At the PBE+D3(BJ) level, ZrSSe (space group P6$_{3}$mc) shows a ΔH$_{f}$ of -1.36 eV per atom. According to DFT (PBE), ordered Hf$_{0.5}$Zr$_{0.5}$O$_{2}$ (space group I4$_{1}$/a) (remark: doubtful: it includes the strain energy of another functional's geometry) has a ΔH$_{f}$ of -3.47 eV per atom. According to DFT (PBE), Cs$_{2}$SnBr$_{3}$I$_{3}$ (space group Fmm2) has a ΔH$_{f}$ of -1.20 eV per atom. At the PET-OMAD-S (machine-learned potential) level, MgHg2S2Se (space group P3m1) shows a ΔH$_{f}$ of -0.57 eV per atom. According to PET-OMat-S (machine-learned potential), ordered Cd$_{0.5}$Zn$_{0.5}$Se$_{0.75}$S$_{0.25}$ (space group Fmm2) has a ΔH$_{f}$ of -0.67 eV per atom. At the LAK level, Au2Ag5PdIn2 (space group Pm) (remark: doubtful: it includes the strain energy of another functional's geometry) shows a ΔH$_{f}$ of 0.06 eV per atom. At the PBE+D4 level, BiSbTe$_{3}$ (space group P2/m) (remark: doubtful: it includes the strain energy of another functional's geometry) shows a ΔH$_{f}$ of -0.18 eV per atom. At the r2SCAN meta-GGA level, AlInGa2Sb4 (space group P-42m) shows a ΔH$_{f}$ of -0.22 eV per atom. According to PBE+D3(BJ), W$_{3}$NbSe$_{2}$Te$_{6}$ (space group Pm) has a ΔH$_{f}$ of -0.24 eV per atom. According to SevenNet-l3i5 (machine-learned potential), Mg2HfTiO6 (space group P4mm) has a ΔH$_{f}$ of -2.81 eV per atom. At the DFT (PBE) level, Li2TaNbS6 (space group R3) shows a ΔH$_{f}$ of -0.96 eV per atom. According to PW91, NaLuO2 (space group I41/amd) (remark: doubtful: it includes the strain energy of another functional's geometry) has a ΔH$_{f}$ of -2.80 eV per atom. At the rev-vdW-DF2 level, TaSnS$_{2}$Se$_{2}$ (space group Pm) shows a ΔH$_{f}$ of -0.68 eV per atom. At the DFT (PBEsol) level, Hf2InN3 (space group Immm) shows a ΔH$_{f}$ of -1.08 eV per atom. At the DFT (PBEsol) level, CoNiGeSi (space group Pmm2) (remark: doubtful: it includes the strain energy of another functional's geometry) shows a ΔH$_{f}$ of -0.37 eV per atom. At the RPBE level, Ni$_{3}$PtGeSi$_{3}$ (space group Pm) (remark: doubtful: it includes the strain energy of another functional's geometry) shows a ΔH$_{f}$ of -0.45 eV per atom. At the r2SCAN meta-GGA level, rutile germanium dioxide shows a ΔH$_{f}$ of -1.86 eV per atom. Experiment gives GeO2 (P42/mnm) a formation enthalpy of -580.1 kJ/mol (298.15 K). At the DFT (PBE) level, NiAl (nickel monoaluminide) (space group R-3m) shows a ΔH$_{f}$ of -0.42 eV per atom. In experiments on NiAl (Pm-3m), the formation enthalpy is -28.1 kcal/mol (298 K). At the PET-OMAD-S (machine-learned potential) level, antifluorite magnesium stannide shows a ΔH$_{f}$ of -0.22 eV per atom. Experiment gives it a formation enthalpy of -76.57 kJ/mol (antifluorite, 300 K). According to DFT-LDA, an ultrathin sheet of BVCGe (space group R3m) (1-layer-thick film) (remark: doubtful: it includes the strain energy of another functional's geometry) has a ΔH$_{f}$ of 0.20 eV per atom. According to DFT (PBE), HgMgZn$_{4}$S$_{4}$Se$_{2}$ (space group Cm) has a ΔH$_{f}$ of -0.76 eV per atom. At the DFT-LDA level, ScZrGa2Ge2 (space group Amm2) (remark: doubtful: it includes the strain energy of another functional's geometry) shows a ΔH$_{f}$ of -0.63 eV per atom. At the DFT (PBEsol) level, YSc$_{2}$N$_{3}$ (space group P-3m1) shows a ΔH$_{f}$ of -1.98 eV per atom. According to r2SCAN meta-GGA, Sc$_{2}$Ge$_{2}$S$_{5}$ (space group P-3m1) (remark: doubtful: it includes the strain energy of another functional's geometry) has a ΔH$_{f}$ of -1.23 eV per atom.